Simulation summary

Compound, Symmetry, System, Theory, Mean atomic volume [Å³ per atom], experiment
Sn4WC5, P3m1, -, PBEsol, 15.2, -
TaNbC2, P-3m1, -, MACE-MPA-0 (machine-learned potential), 13.1, -
Hf3Si5C8, P3m1, -, PBEsol, 12.4, -
PbBa4SeI2, P2/m, -, r2SCAN, 44.5, -
3R β-CuCNS, -, +1.6% [11-20] uniaxial strain, PBEsol, 16.7, unstrained CuCNS (Pbca): volume 16.53 Å³/atom (diffraction)
Chevrel-phase Mo3S4, -, under an applied pressure of 3 GPa, SOGGA, 17.8, Mo3S4 (R-3) at ambient pressure: volume 18.99 Å³/atom (diffraction)
Pt3Ti2, Cmcm, -, PBEsol, 15.2, -
In3Ga2P2As3, Imm2, -, r2SCAN, 25.0, -
TaCa2O4, I4/mmm, -, PBEsol, 13.3, -
Sc4BiSe3, Fmmm, -, SevenNet-0 (machine-learned potential), 22.8, -
C2N2S3, Pnma, -, r2SCAN+D3(BJ), 18.8, volume 19.37 Å³/atom (diffraction)
BaSr2Hg4, Immm, -, r2SCAN, 33.0, -